{"formula": "K2Zn(CN)4", "sg": "Fd-3m", "xc": "BEEF-vdW", "elastic tensor component C33 [GPa]": 25.1, "elastic tensor component C44 [GPa]": 3.5, "elastic tensor component C66 [GPa]": 3.5}
{"formula": "sellaite (MgF2)", "xc": "r²SCAN", "elastic tensor component C33 [GPa]": 208, "elastic tensor component C44 [GPa]": 56.6, "elastic tensor component C66 [GPa]": 102, "experiment": "C33 = 201 GPa (single crystal), C44 = 56.5 GPa (single crystal), C66 = 95.6 GPa (single crystal, 300 K)"}
{"formula": "alpha-NbO2", "xc": "PBE+D3", "elastic tensor component C33 [GPa]": 372, "elastic tensor component C44 [GPa]": 84.0, "elastic tensor component C66 [GPa]": 48.7, "experiment": "C33 = 388 GPa (low-temperature phase (distorted rutile), single crystal, low temperature), C44 = 94 GPa (low-temperature phase (distorted rutile), single crystal, low temperature), C66 = 57 GPa (single crystal, 293 K)"}
{"formula": "PbBi2S4", "sg": "Pnma", "xc": "optB88-vdW", "elastic tensor component C33 [GPa]": 84.3, "elastic tensor component C44 [GPa]": 36.0, "elastic tensor component C66 [GPa]": 22.9}
{"formula": "rock-salt EuSe", "sg": "Fm-3m", "xc": "vdW-DF3-opt2", "elastic tensor component C33 [GPa]": 135, "elastic tensor component C44 [GPa]": 22.7, "elastic tensor component C66 [GPa]": 22.7, "experiment": "C44 = 22.8 GPa (cubic, 77 K)"}
{"formula": "H-phase Ti2AlN", "xc": "revTPSS", "elastic tensor component C33 [GPa]": 303, "elastic tensor component C44 [GPa]": 136, "elastic tensor component C66 [GPa]": 129}
{"formula": "alpha-quartz-type GaAsO4", "sg": "P3121", "xc": "BLYP", "elastic tensor component C33 [GPa]": 77.3, "elastic tensor component C44 [GPa]": 28.9, "elastic tensor component C66 [GPa]": 17.7, "experiment": "C33 = 103.5 GPa (single crystal, Brillouin spectroscopy), C44 = 30.7 GPa (single crystal, Brillouin spectroscopy), C66 = 19.12 GPa (single crystal, Brillouin spectroscopy)"}
{"formula": "RbTi2(PO4)3", "sg": "R-3c", "xc": "HSEsol", "elastic tensor component C33 [GPa]": 254, "elastic tensor component C44 [GPa]": 91.2, "elastic tensor component C66 [GPa]": 55.6}